Calculated properties

Q: What does MS2 give for trigonal SnSi3 (tin silicide) (P3m1, no. 156) (+0.8% uniaxial strain parallel to [11-20]) (remark: doubtful: it includes the strain energy of another functional's geometry)?
A: The energy difference ΔE with respect to the unstrained lattice is -0.123 meV atom⁻¹.

Task: estimate the DFT (r2SCAN) result for orthorhombic NbMoAl6 intermetallic (Cmmm, no. 65).
Answer: a-axis length 5.378 Å, b-axis lattice constant 8.444 Å, c lattice constant 5.381 Å, calculated density 4.767 g/cm^3 and mean distance to the closest neighbouring atom 2.685 Å

Q: What does DFT-PBE give for an ultrathin sheet of SnPtS4 (tin platinum sulfide)?
A: The conduction band minimum below the vacuum level is 4.86 eV.

Q: What does hybrid DFT (HSE06) give for rhombohedral Ga5AlAs6 (gallium aluminum arsenide) (R3, no. 146)?
A: The computed lowest direct bandgap is 1.140 eV.

Q: What does DFT (r2SCAN) give for orthorhombic Ru3RhCo2Al6 intermetallic (Cmmm, no. 65) (under biaxial strain of -0.8% in the (001) plane)?
A: The maximum distance from Co to its first-shell neighbors is 2.522 Å and the lattice strain perpendicular to the (001) planes is 0.548 %.

Q: What does MS2 give for cubic RuNi2Cd intermetallic (Fm-3m, no. 225)?
A: The total magnetic moment per atom is 0.59 Bohr magnetons per atom.

Q: What does PET-OMat-S (machine-learned potential) give for orthorhombic hafnium orthosilicate (HfSiO4) (Cmmm, no. 65) (-0.75% uniaxial strain parallel to [001]) (remark: without LO-TO splitting)?
A: The ω_max(Γ) is 834 1/cm.
When unstrained HfSiO4 (I41/amd) is measured, the highest zone-centre phonon is 1018 cm⁻¹ (Raman spectroscopy).

Task: estimate the DFT-PBEsol result for Y2Ni2BiSb (R3m) (-1.5% biaxial strain in the (0001) plane).
Answer: cell volume per atom 20.8 Å^3/atom

Q: What does DFT-PBEsol give for monoclinic Sc3AlGaN5 (scandium aluminum gallium nitride) (Cm, no. 8)?
A: The calculated density is 4.845 g/cm^3, the mean distance to the closest neighbouring atom is 2.123 Å, the a-axis length is 10.23 Å, the b-axis lattice constant is 3.091 Å, the c lattice constant is 7.514 Å and the angle between the a and c axes of the conventional cell is 119.5 degrees.

Q: What does DFT-PBE give for CdSnTe2 (Cmmm) (remark: doubtful)?
A: The average DOS within approximately ±0.4 eV of the Fermi level is 0.215 states/eV per atom.

Q: What does MACE-MPA-0 (machine-learned potential) give for rhombohedral GeSi6C6Sn (R3m, no. 160)?
A: The formation energy is 0.09 eV per atom.

Task: estimate the HSE06@PBE result for RbLuSn2O6 (Amm2) (at 1.5 GPa).
Answer: computed Eg 3.06 eV